DFT results

1. Y2SrBaSe6 [Cm]: GGA-PBEsol theoretical direct band gap 2.082 eV
2. BaTa2O6 [P-31m], -0.8% biaxial strain in the (0001) plane: HSE theoretical direct band gap 6.175 eV [observed: unstrained BaTa2O6 (tetragonal, P4/mbm): band gap = 3.8 eV]
3. HgLiSeI [R3m]: SCAN0 theoretical direct band gap 1.643 eV
4. AlAgSe2 [P-4m2]: rMGGAC theoretical direct band gap 1.986 eV [observed: AlAgSe2 (chalcopyrite, I-42d): band gap = 2.55 eV]
5. ZnRbK3As2 [R3m]: MN15-L theoretical direct band gap 0.693 eV
6. MgV2O6 [C2/m], +1.6% biaxial strain in the (001) plane, other dimensions held: HSE (remark: doubtful: this method may have relaxed the cell to another structure than the given one) theoretical direct band gap 4.330 eV
7. ZnCd2Se3 [Cc]: HSE theoretical direct band gap 1.706 eV [observed: ZnCd2Se3 (alloy, P63mc): band gap = 1.99 eV (295 K, photoluminescence)]
8. Pb2BiInS5 [Cmc21], on the lattice of Ba2BiInS5: GGA-PBEsol theoretical direct band gap 1.471 eV
9. GaB3N4 [Pm]: DFT-LDA theoretical direct band gap 2.747 eV
10. Zn3Hg2S5 [R3m], +2% strain applied along the [11-20] axis: PBE0 theoretical direct band gap 2.201 eV, E_strain 1.813 meV atom⁻¹, σ (uniaxial, tension positive) 1.308 GPa
11. CsK2AsO4 [I-42m]: r²SCAN theoretical direct band gap 4.268 eV
12. LiHfIrGe [F-43m]: DFT-LDA theoretical direct band gap 1.747 eV
13. AlAgS2 [P3m1], ε_biax = -1.5% in the (0001) plane: HISS theoretical direct band gap 3.388 eV [observed: unstrained AlAgS2 (I-42d): band gap = 3.19 eV (single crystal, 300 K, thermoreflectance)]
14. SnAl2ZnO6 [P-3m1]: HSE06+D3(BJ) theoretical direct band gap 0.633 eV, reciprocal of the direction-averaged inverse hole effective mass 1.599 mₑ
15. CGe2Si5 [I-42m], +1.5% shear strain between [110] and [001]: GW (G0W0@HSE06) theoretical direct band gap 0.985 eV
16. W2SeS2Te [Cm], -0.5% uniaxial strain along [001]: BEEF-vdW theoretical direct band gap 0.674 eV